Simulation summary

Cd3ZnS4 (P-43m, #215), at 1.5 GPa by DFT (LDA) (remark: doubtful) => static relative permittivity 9
LaRu2P2 (I4/mmm, #139), (110) biaxial strain, ε = +2.4% by WC => average volume per atom 18 Å3/atom
cubic perovskite YAlO3 (Pm-3m) by TPSS => average volume per atom 10 Å3/atom; vs observed: YAlO3 (P63/mmc): volume = 12.34 Å³/atom (diffraction)
Sn4S7Se (R3m), +3.6% biaxial strain in the (0001) plane, other dimensions held by DFT-PBEsol => mean nearest-neighbour distance 2.603 Å, d_min(Se–first shell) 2.733 Å, longest Se bond length in the first coordination shell 2.733 Å
Mn2Ir3Ni3 (P4mm, #99) by DFT-PBEsol => formation energy from the elements -0.1 eV per atom
rhombohedral GeSe (R3m) by DFT (LDA) => average volume per atom 22 Å3/atom; vs observed: GeSe (Pnma): volume = 22.57 Å³/atom (diffraction)
WMoS2Se2 (P-6m2, #187), (0001) biaxial strain, ε = -1% by PBE+D3(BJ) => strain-induced change in total energy 3.081 meV per atom, average in-plane normal stress (+ tensile, − compressive) -2.705 GPa
Pd2GeSi (P2_1, #4) by DFT-PBEsol => formation energy from the elements -0.4 eV per atom
Sr3Hf2SnO9 (P-3m1), +1.6% biaxial strain in the (0001) plane, other dimensions held by DFT-PBEsol (remark: doubtful) => orientationally averaged effective hole mass (harmonic average) 1.191 m0
AlSc4N5 (I4/m, #87) by PET-OMat-S (machine-learned potential) => arithmetic mean of the Voigt and Reuss shear moduli 146.3 GPa, VRH Young's modulus 353.2 GPa, C11 383.2 GPa, C12 111.6 GPa, C13 113.4 GPa, C33 364.3 GPa
VCo3N (Pm-3m), +1% biaxial strain in the (001) plane by DFT-PBEsol => computed band gap E_g 0.0 eV
beta-SiC, +1.2% strain applied along the [110] axis by GLLB-SC => computed min. direct gap 5.471 eV; vs observed: unstrained SiC (3C, F-43m): smallest direct gap = 6.0 eV (298 K)
Cd2Zn3S3Se2 (R3m, #160) by DFT-PBEsol => average volume per atom 23 Å3/atom
WSiC2 (Pm, #6) by DFT (LDA) => average volume per atom 11 Å3/atom
Zr2NSe (P4/mmm, #123) by SevenNet-0 (machine-learned potential) (remark: without LO-TO splitting) => ω_max(Γ) 331 cm^-1
InBiC3N6 (R3c, #161) by DFT-PBEsol => volumetric mass density 4.249 g/cm³, mean nearest-neighbour distance 1.427 Å, a-axis length 6.411 Å, c 29.25 Å, average distance from the Bi site to its 6 nearest neighbors 2.430 Å
NbMo2WSe8 (Pmm2), -1.5% biaxial strain in the (010) plane by rVV10 => average volume per atom 21 Å3/atom
InGaNAs (P3m1, #156) by PET-MAD-S 1.6 (machine-learned potential) => C44 30.32 GPa, Poisson's ratio ν_H in the Hill approximation 0.377, Vickers hardness (empirical model) 3.169 GPa, longitudinal wave speed c_L in a polycrystal 4.214 km/s, transverse acoustic velocity v_T in polycrystalline form 1.873 km/s, θ_D from the mean sound velocity 235.9 K
CsKCl2 (R-3m, #166), (0001) biaxial strain, ε = +1% by MS2 => strain-induced change in total energy 0.219 meV per atom, average in-plane normal stress (+ tensile, − compressive) 0.201 GPa
β-MoGe2, (001) biaxial strain, ε = +0.5% by PET-MAD-S 1.6 (machine-learned potential) => strain-induced change in total energy 0.894 meV per atom, average in-plane normal stress (+ tensile, − compressive) 1.898 GPa
rhombohedral Bi by PW91 (remark: doubtful) => average DOS within approximately ±0.4 eV of the Fermi level 0.201 states/eV per atom
HfZrTi2Se8 (Pmm2, #25), [100]–[010] shear strain: +3.6% by PET-MAD-S 1.6+D3(BJ) (machine-learned potential) => strain-induced change in total energy 3.243 meV per atom, τ 1.171 GPa
C2GeSi (C2/m, #12), at 3 GPa by DFT-PBE => computed band gap E_g 0.0 eV
MoCrO3S3 (Pm), at 4.5 GPa by PBE+D3(BJ) => a-axis length 4.857 Å, unit-cell edge length b 5.824 Å, c 5.211 Å, volumetric mass density 3.664 g/cm³, mean nearest-neighbour distance 1.855 Å, d_min(S–first shell) 2.004 Å
VS2, two-dimensional crystal, +1.5% uniaxial strain along the shortest lattice vector, other dimensions fixed by DFT-PBE => IP 5.9 eV
YPS4 (I-4, #82), keeping the InPS4 lattice by HSE03 => computed min. direct gap 3.165 eV
Cu2GaAlO4 (P-3m1), +3.6% biaxial strain in the (10-10) plane by DFT-PBEsol => strain-induced change in total energy 33.69 meV per atom, average in-plane normal stress (+ tensile, − compressive) 13.53 GPa
Nb2O5 (Pmmn, #59) by CHGNet 0.3.0 (machine-learned potential) => average volume per atom 15 Å3/atom; vs observed: Nb2O5 (C2/c): volume = 11.91 Å³/atom (diffraction)
GePN3 (Amm2, #38) by DFT (LDA) (remark: without LO-TO splitting) => ω_max(Γ) 1102 cm^-1
MgPb (P4/mmm), +3.6% biaxial strain in the (001) plane by DFT (LDA) => computed band gap E_g 0.0 eV
InAlNSb (R3m, #160), [0001]–[1-100] shear strain: +3% by DFT-PBE => average DOS within approximately ±0.2 eV of the Fermi level 0.246 states/eV per atom, strain-induced change in total energy 1.363 meV per atom, τ 0.652 GPa
GeSi7 (Cm, #8), relaxed from the Cm phase by SevenNet-0 (machine-learned potential) => average volume per atom 21 Å3/atom